Computed values

We ran DFT-PBE on SrPd₂Ge₂ in I4/mmm and found that its lattice parameter along the a axis is 4.451 Å and its lattice parameter c is 10.33 Å. As measured, it has a = 4.397, c = 10.065 Å (ThCr2Si2-type body-centered tetragonal, X-ray powder diffraction). When a Ga_Ge center (site 1 of 3) in GeSi₂ in Cm (25% Ga) is calculated with DFT-PBEsol, the lattice parameter along the a axis is 6.726 Å, the cell length b is 11.66 Å, the lattice parameter c is 6.793 Å and the relative change in mean atomic volume is 0.188 %. We ran DFT-PBE on a neutral Rb_Ba center (site 1 of 2) in RbKBa₆ in P6̄m2 (24-atom cell) and found that its density of states within about 0.4 eV of the Fermi energy is 1.114 states/eV per atom. We ran DFT-PBEsol on a (111) film of LaAc₃ (about 9 Å thick, with Ag for the outermost Ac) and found that its density of states within about 0.2 eV of the Fermi energy is 1.441 states/eV per atom. We ran HSE06@PBE on the (100) surface of NaNO2 in Imm2 (5.3 Å film) and found that its calculated bandgap is 4.25 eV. In the lab, bulk NaNO2 (Imm2) shows an optical gap of 3.14 eV (293 K). When Cd₆S₃TeSe₂ in P31m is calculated with HSE03 (remark: doubtful: it includes the strain energy of another functional's geometry), the excess enthalpy over a mechanical mixture of P3m1 Cd₂SSe and P3m1 Cd₂STe is -0.436 meV atom⁻¹. When a neutral P_Al center (4-fold site) in Al₂NP in P3m1 (36-atom cell, from the pure elements) is calculated with PET-OMat-S (machine-learned potential), the E_f is 1.59 eV. When a neutral V_Si center (site 1 of 5) in GeSi₅N₈ in Pm (28-atom cell, from the pure elements) is calculated with PET-OMat-S (machine-learned potential), the E_f is 11.11 eV. When a neutral V_Te center (next to 3 Sb) in ScGe₂SbTe₅ in P3m1 (36-atom cell, from the pure elements) is calculated with DFT (LDA) (remark: doubtful: it includes the strain energy of another functional's geometry), the E_f is 1.88 eV. We ran DFT-r2SCAN on In₂CO in P3m1 and found that its density of states within about 0.4 eV of the Fermi energy is 0.156 states/eV per atom. When InGaN2 in R3m is calculated with PW91 (remark: doubtful: it includes the strain energy of another functional's geometry), the E_f is -0.26 eV atom⁻¹. When a (110)-oriented surface of ScAuGe in F4̄3m (4.4 Å film) is calculated with optB88-vdW (remark: doubtful: it includes the strain energy of another functional's geometry), the E_surf is 1.45 J m-2. When a (110)-oriented surface of chalcopyrite MgGeP₂ (4.1 Å film) is calculated with CHGNet 0.3.0 (machine-learned potential), the E_surf is 0.48 J m-2. We ran DFT-PBE on Mo₃Ir in Pm3̄n and found that its density of states within about 0.4 eV of the Fermi energy is 1.119 states/eV per atom. We ran r2SCAN+rVV10 on 2H-WS₂ in P6₃/mmc (remark: doubtful: it includes the strain energy of another functional's geometry) and found that its E_f is -0.97 eV atom⁻¹. In experiments on WS2 (P63/mmc), the formation enthalpy is -259.4 kJ/mol (hexagonal, 298 K). When a (112̄0)-oriented surface of ScAlN₂ in R3m (8.2 Å film) is calculated with DFT-r2SCAN, the ionization energy is 4.28 eV. When Ga₃P₂As in P3m1 is calculated with DFT-PBE (remark: doubtful: it includes the strain energy of another functional's geometry), the E_f is -0.36 eV atom⁻¹. When a Br_S center in hawleyite (CdS) (1 in 16) is calculated with revPBE (remark: doubtful: it includes the strain energy of another functional's geometry), the substitution energy is 0.49 eV. We ran DFT (LDA) on a (0001)-oriented surface of hcp Ni (4.0 Å film) and found that its net spin moment is 0.68 μB per atom. When the (110) surface of Mn2CdSi in P4/mmm (3.9 Å film) is calculated with DFT-PBEsol, the E_surf is 1.55 J m-2. We ran DFT (LDA) on In₂TeSe in R3m and found that its compression modulus is 27 GPa. We ran DFT-PBEsol on CoCu in P6̄m2 and found that its density of states within about 0.2 eV of the Fermi energy is 1.035 states/eV per atom, its average band velocity magnitude at EF is 3.121 10⁵ m/s, its spin polarisation of the electronic states near the Fermi level is -67.29 %, its highest spin magnetic moment among all atomic sites is 1.619 Bohr magnetons, its G_Hill is 72.97 GPa and its E_VRH is 194.7 GPa. When a (110)-oriented surface of α-Ge (4.0 Å film, hydrogen-capped) is calculated with DFT-PBE, the ionization energy is 4.92 eV. When a (001)-oriented surface of delta-TiN (6.4 Å film) is calculated with DFT-PBEsol, the work function φ is 2.99 eV. In experiments on TiN (Fm-3m), the work function is 3.75 eV.